Computed values

ScInGaN₃ in No. 156 was studied in GW (G0W0@PBE), where its theoretical smallest direct gap equals 1.358 eV.
Within HSE06@PBE, Li2CaGeO4 in I-42m (-1% biaxial strain in the (001) plane) is found to have a theoretical smallest direct gap of 6.239 eV.
Y₂Sc₂InN₅ in No. 107 ((001) biaxial strain, ε = +2%) was studied in HSE06, where its theoretical smallest direct gap equals 1.340 eV.
Within PBE, LuAl₂BO₆ in No. 155 is found to have a theoretical smallest direct gap of 3.681 eV.
Within PBE0@PBE, ZrSiO4 in P2/c (at 6 GPa) is found to have a theoretical smallest direct gap of 6.574 eV.
Zn₂SSe in No. 115 (uniaxial strain ε = -1.2% along [001]) was studied in LDA (VWN), where its theoretical smallest direct gap equals 1.264 eV.
Cu2InGaO4 in P-3m1 (+1.12% shear strain between [1-100] and [0001]) was studied in PBEsol, where its theoretical smallest direct gap equals 0.982 eV.
Within PBE, 6H-carborundum in No. 186 (starting from the P63mc structure) is found to have a theoretical smallest direct gap of 3.132 eV. When SiC (3C, F-43m) is measured, the smallest direct gap is 6.0 eV (298 K).
CdHg₂S₃ in No. 156 was studied in LAK, where its theoretical smallest direct gap equals 0.384 eV.
Within PBEsol, CsBrF in I4/mmm (+1.5% biaxial strain in the (001) plane, other dimensions held) is found to have a theoretical smallest direct gap of 2.665 eV.
Within revPBE, ilmenite-type LiTaO3 in R-3 is found to have a theoretical smallest direct gap of 4.460 eV. As measured, LiTaO3 (R3c) has a smallest direct gap of 4.9 eV (298 K).
Within HSE06@PBE, B₃As₂Sb in No. 156 is found to have a theoretical smallest direct gap of 2.284 eV.
Within HSE06, Ga4AlAs5 in I-4 (-2.4% biaxial strain in the (001) plane) is found to have a theoretical smallest direct gap of 1.699 eV. When Al0.2Ga0.8As (alloy, F-43m) is measured, the band gap is 1.7 eV (film, host layers of quantum well solar cell).
Within GW (G0W0@PBE), SnO2 in P42/nmc is found to have a theoretical smallest direct gap of 2.100 eV. When SnO2 (P42/mnm) is measured, the band gap is 3.6 eV (300 K, optical).
AlPS2Te2 in C2 was studied in GW (G0W0@PBE), where its theoretical smallest direct gap equals 1.406 eV.
Within HSEsol, Ca₃In₂As₄ in No. 58 ((010)-plane biaxial strain: +3%, cell clamped out of plane) is found to have a theoretical smallest direct gap of 0.594 eV.